Computed values

Within r²SCAN, Pb3Hf2TiO9 in Pm (remark: doubtful) is found to have a directionally averaged hole effective mass (harmonic mean) of 0.576 mₑ.
ordered RuGe0.25Si0.75 in P21 was studied in r²SCAN, where its V/N equals 13 A^3/atom.
BiInS2 in P-6m2 was studied in PET-MAD-S 1.6 (machine-learned potential), where its enthalpy of formation equals -0.2 eV per atom.
ordered Ba0.5Sr0.5HfO3 in Cmmm (uniaxial [100] strain of +0.75%) was studied in HSE06@PBE, where its theoretical electronic band gap equals 5.4 eV.
Within LDA, ordered GeS0.25Se0.75 in Pm ((001) plane strained biaxially by +1%) is found to have a theoretical minimum direct energy gap of 0.948 eV.
TiO2-II in Pbcn was studied in vdW-DF-C09 (remark: without LO-TO splitting), where its highest phonon wavenumber at q = 0 (without LO–TO splitting) equals 815 cm^-1. As measured, TiO2 (rutile, P42/mnm) has a highest zone-centre phonon of 826 cm⁻¹ (Raman).
Within rVV10, WMo3Te8 in Imm2 (+1.5% uniaxial strain along [001], other dimensions held) is found to have a theoretical electronic band gap of 0.7 eV.
Within GGA-PBE, As2Ga3P in Imm2 (ε = -2.25% along [001], all other strain components zero) is found to have an elastic strain energy of 3.932 meV per atom and a tension-positive uniaxial stress of -2.489 GPa.